First-principles data

r²SCAN run on Ti₅As₃ (Pnma) finished: volume = 16.0 Å³/atom
r²SCAN run on pyrite-type SiN₂ finished: volume = 7.3 Å³/atom
r²SCAN run on SrIr2 (Fd-3m) finished: volume = 19.0 Å³/atom
r²SCAN run on SrRh₆As₄ (P6̄m2) finished: volume = 15.8 Å³/atom [measured: volume 15.66 Å³/atom (diffraction)]
r²SCAN+U run on Ag₂VF₆ (P4₂/mnm) finished: volume = 15.1 Å³/atom
r²SCAN+rVV10 run on KNdTe₂ (R3̄m) finished: volume = 36.9 Å³/atom [measured: volume 36.97 Å³/atom (diffraction)]
r²SCAN+rVV10 run on Pb2Ti3O8 (C2/m) finished: volume = 13.6 Å³/atom
r²SCAN run on BaY₂O₄ (Cmcm) finished: volume = 15.8 Å³/atom